Simulation summary

Formula, Symmetry, observed, Functional, Average volume per atom [Å³ per atom]
rhombohedral Pb4SnS5, "R-3m, No. 166", -, r2SCAN meta-GGA, 26
zinc-blende SnGe, -, -, r2SCAN+rVV10, 28
tetragonal Cs2Cu2TiSe4, "P4_2/mcm, No. 132", "volume = 27.08 Å³/atom (153 K, diffraction)", r2SCAN+rVV10, 27
monoclinic NiPt3Si4, "Pm, No. 6", -, r2SCAN meta-GGA, 14
beta-K2SO4-type barium orthosilicate, -, volume = 15.84 Å³/atom (diffraction), r2SCAN+rVV10, 16
matlockite (lead chlorofluoride), -, volume = 20.32 Å³/atom (diffraction), r2SCAN meta-GGA, 20
tetragonal TaNb2Au, "P4_2/mmc, No. 131", -, r2SCAN meta-GGA, 18
TiSi2-type titanium digermanide, -, volume = 15.97 Å³/atom (diffraction), r2SCAN meta-GGA, 16
cubic Hf4NiRh, "F-43m, No. 216", -, r2SCAN meta-GGA, 19
hexagonal TlNb6Te3S5, "P-6, No. 174", -, r2SCAN+rVV10, 20
Rb2AgVS4, Fddd, volume = 28.16 Å³/atom (diffraction), r2SCAN meta-GGA, 29
tetragonal TbZnSbO, "P4/nmm, No. 129", -, r2SCAN meta-GGA, 20
ThCr2Si2-type KNi2Se2, -, "volume = 20.49 Å³/atom (300 K, diffraction)", r2SCAN meta-GGA, 20
orthorhombic Ba4ZnO, "Cmcm, No. 63", -, r2SCAN meta-GGA, 45
Hf2ZrN4, Pnma, -, r2SCAN meta-GGA, 12
orthorhombic strontium orthovanadate, "Cmce, No. 64", Sr3V2O8 (R-3m): volume = 14.10 Å³/atom (diffraction), HSE06 hybrid DFT, 15